[PET-OMAD-S (machine-learned potential)] iridium nickel silicide (IrNiSi₂) in Pmn2₁, no. 31, (001) biaxial strain, ε = -3%: strain energy = 25.17 meV atom⁻¹, mean in-plane stress σ∥ (positive = tensile) = -10.55 GPa
[MS2] AlSb in F-43m: mean atomic volume = 29.4 Å^3/atom; vs experiment: volume = 28.86 Å³/atom (diffraction)
[PBE] CdSiO₃ in R32, no. 155: calculated energy gap = 1.54 eV; vs experiment: CdSiO3 (P21/c): band gap = 5.1 eV (powder, 10 K, synchrotron UV-VUV luminescence excitation edge)
[HSE06] corundum-type In2O3 in R-3c: calculated energy gap = 2.72 eV; vs experiment: optical gap = 3.08 eV (rhombohedral (corundum-type), from the matched diffraction card and hexagonal indexing, powder, UV-visible absorption)
[LDA] anatase-type ZrO2 in I41/amd: min. optical phonon freq. at Γ (imag. as negative) = 117.8 1/cm
[r2SCAN] GaAlSb2 in P3m1: mean atomic volume = 29.2 Å^3/atom
[HSE06] WZ AlAs: calculated energy gap = 2.43 eV; vs experiment: AlAs (cubic, F-43m): band gap = 2.16 eV (indirect)
[rigid-ion Morse (force field)] SnZr2SiO8 in Cmm2: B0 = 255 GPa
[PBEsol] indium gallium selenide (In₂GaSe₄), 2D sheet, biaxial in-plane strain ε = -1.5%: average nearest-neighbor distance = 2.560 angstrom, vertical distance between the top and bottom atoms = 10.34 angstrom, shortest Ga–X distance (X in the first shell) = 2.415 angstrom, distance from Ga to its farthest first-shell neighbor = 2.508 angstrom
[PBE] ordered Na₀.₅Li₀.₅NbO₃ in R3, no. 146: mean atomic volume = 12.4 Å^3/atom
[r2SCAN] intermetallic Pd₄Au₃Ag₂In₃ in P3̄m1, no. 164, at 12 GPa: calculated energy gap = 0.00 eV
[PBEsol] titanium nitride (TiN), at the lattice parameters of ZrN: elastic stiffness coefficient c44 = 125.9 GPa, VRH Poisson's ratio = 0.127, longitudinal wave velocity of the polycrystalline aggregate = 6.720 km s⁻¹, shear sound speed (polycrystalline) = 4.394 km s⁻¹, elastic-constant Debye temperature TD = 627.2 K; vs experiment: unstrained TiN (B1, Fm-3m): Debye temperature = 636 K (calorimetric, computed per mole of metal atoms, not per mole of all atoms, low-temperature specific heat); unstrained TiN (cubic, Fm-3m): Poisson's ratio = 0.19
[rev-vdW-DF2] Al₂B₃N₄P in Cm, no. 8, at 4.5 GPa: mean atomic volume = 10.5 Å^3/atom
[PET-OMAD-S+D3(BJ) (machine-learned potential)] MoSSe in P3̄m1, no. 164, +3% [0001] uniaxial strain: mean atomic volume = 17.9 Å^3/atom
[PBE] ordered Mg₀.₄Zn₀.₆O in Imm2, no. 44: calculated direct band gap = 1.631 eV; vs experiment: Mg0.4Zn0.6O (alloy, wurtzite, P63mc): optical gap = 4.35 eV (film, 298 K, approximate, excitonic absorption edge, barrier layers, optical transmittance)
[PBEsol] ordered In₀.₅GaAl₀.₅S₃ in Cm, no. 8: density = 3.982 g/cm^3, average nearest-neighbor distance = 2.359 angstrom, a-axis length = 15.28 angstrom, b = 3.683 angstrom, c lattice constant = 7.168 angstrom, β angle of the conventional unit cell = 101.7 deg
[rigid-ion Morse (force field)] cubic SnBaO₃ in Pm3̄m, no. 221, +1.5% [110] uniaxial strain, lateral dimensions fixed (remark: without LO-TO splitting): maximum zone-center phonon frequency (no LO-TO splitting) = 659 1/cm; vs experiment: SnBaO3 (cubic perovskite, Pm-3m): highest zone-centre phonon = 723 cm⁻¹ (single crystal, LO3 mode, flux-grown, far-IR spectroscopy)
[PET-OMat-S (machine-learned potential)] La2FeAlO6 in Fm-3m (remark: not the ground state; without LO-TO splitting): maximum zone-center phonon frequency (no LO-TO splitting) = 743 1/cm
[PBE0@PBE] ordered Hg₀.₅Mg₀.₅S in P3m1, no. 156, +1% [0001] uniaxial strain: calculated direct band gap = 2.346 eV
[PBEsol] ordered In₀.₅Ga₀.₅N in R3m, no. 160, (0001) biaxial strain, ε = +0.75%: calculated direct band gap = 0.177 eV; vs experiment: In0.5Ga0.5N (alloy, wurtzite, P63mc): band gap = 1.75 eV (film, 295 K, optical absorption)
[PBEsol] potassium iron chloride (KFeCl₄) in P2₁/c, no. 14, ↑↓↑↓ spin stacking of (010) planes: mean atomic volume = 28.7 Å^3/atom; vs experiment: KFeCl4 (P21): volume = 29.37 Å³/atom (293 K, diffraction)
[PBEsol] ordered Sc₀.₆In₀.₄N in R3̄m, no. 166, at 8 GPa: mh* (harmonic average over directions) = 0.392 m_0
[PBEsol] ordered GeS₀.₄Te₀.₆ in I4/mmm, no. 139: density = 5.772 g/cm^3, average nearest-neighbor distance = 2.716 angstrom, a-axis length = 4.056 angstrom, c lattice constant = 28.33 angstrom, mean Ge-site bond distance (CN = 6) = 2.858 angstrom
[LDA] sodium copper sulfide (NaCuS) in P4/nmm, no. 129, at the lattice parameters of NaCuSe: elastic stiffness coefficient c44 = 25.39 GPa, VRH Poisson's ratio = 0.208, longitudinal wave velocity of the polycrystalline aggregate = 3.643 km s⁻¹, shear sound speed (polycrystalline) = 2.212 km s⁻¹, elastic-constant Debye temperature TD = 279.8 K